DFT results

Formula, Space group, expt., Functional, Remark, Result
Mg15Zr, P-6m2, -, r²SCAN, "metallic, and in good metals electrons carry most of the heat", bulk over shear modulus 1.92; longitudinal sound speed 5.90 km/s; transverse sound speed 3.27 km/s; mean sound speed 3.64 km/s; Debye temperature 384 K; minimum lattice thermal conductivity 0.87 W/(m K)
Ca2PtGe3, Cm, -, r²SCAN, -, colour CIELAB (L*) 78; colour CIELAB (a*) -1; colour CIELAB (b*) 0.00; colour CIELAB (C*) 1
NaScV2O7 (sodium scandium vanadium oxide), C2, -, r²SCAN, -, distance to the next valence band 0.00 eV
Ag6Au5Sb (silver gold antimonide), Immm, -, r²SCAN, -, interband ε2 (0.5 eV) 136; interband ε2 (0.75 eV) 75; interband ε2 (1 eV) 42; interband ε2 (1.25 eV) 24; interband ε2 (1.5 eV) 19; interband ε2 (2 eV) 12
intermetallic ZrPd4Au4, I4/mmm, -, r²SCAN, -, elastic constant (C11) 258 GPa; elastic constant (C12) 107 GPa; elastic constant (C13) 140 GPa; elastic constant (C33) 210 GPa; elastic constant (C44) 68.1 GPa; elastic constant (C66) 35.2 GPa
intermetallic YCo4Al, F-43m, "YCo4Al (alloy, P6/mmm): ordered moment = 1.5 μB (for Co, 2 K, powder neutron diffraction)", r²SCAN, -, site moments (Y) -0.22 μB; site moments (Co) 1.77 μB
intermetallic Pd4PtAg3, C2/m, -, r²SCAN, -, mean Bader basin volume (Pd) 15.8 Å³; mean Bader basin volume (Pt) 18.0 Å³; mean Bader basin volume (Ag) 15.0 Å³
Sc2PtP, Amm2, -, r²SCAN, -, mean Bader basin volume (Sc) 10.7 Å³; mean Bader basin volume (Pt) 27.2 Å³; mean Bader basin volume (P) 23.8 Å³
intermetallic MnPtAuZn, P4mm, -, r²SCAN, -, "electrons per atom (filled shells, Zn 3d) 10; band centre from the Fermi level (filled shells, Zn 3d) -7.79 eV"
EuSiTeO6, P312, -, r²SCAN, -, calculated band gap with spin-orbit coupling 0.00 eV
C25H28O4, P1, -, r2SCAN+rVV10, -, mean Bader charge (C) 0.15 e; mean Bader charge (H) 0.03 e; mean Bader charge (O) -1.17 e
Sb2As, C2/m, -, r2SCAN+rVV10, -, reflectance (450 nm) 86 %; reflectance (550 nm) 85 %; reflectance (633 nm) 85 %; reflectance (650 nm) 85 %